Task: estimate the r²SCAN+D3(BJ) result for In1 La2 Sb1 Te6 (Cm).
Answer: volume 36.9 A^3/atom

Q: What does HSE give for Au1 C2 Sb1 Ti4 (P-6m2) (remark: doubtful: it includes the strain energy of another functional's geometry)?
A: The E_form is -0.76 eV atom⁻¹.

Task: estimate the optB88-vdW result for Al4 Hf2 La1 (I4/mmm).
Answer: density of states within about 0.2 eV of the Fermi energy 0.891 states/eV per atom

Task: estimate the PET-OMAD-S (machine-learned potential) result for B1 P1 (P6_3/mmc).
Answer: E_form 0.70 eV atom⁻¹
In experiments on B1 P1 (F-43m), the formation enthalpy is -115 kJ/mol (give or take 0.024, from β-rhombohedral boron and white phosphorus, at 298 K, by fluorine combustion calorimetry).

Task: estimate the PET-OMAD-S (machine-learned potential) result for Ag2GaBS4 (I-4).
Answer: volume 18.3 A^3/atom

Task: estimate the GGA-PBEsol result for Ca2 Se3 Sr1 (P-3m1).
Answer: computed Eg^dir 2.732 eV

Q: What does r²SCAN+D3(BJ)+SOC give for Al1 Cl2 O2 Sc1 (Pmm2)?
A: The computed Eg^dir is 4.571 eV.

Task: estimate the PET-MAD-S 1.6 (machine-learned potential) result for As1 Ga3 N1 P1 (Cm).
Answer: volume 17.6 A^3/atom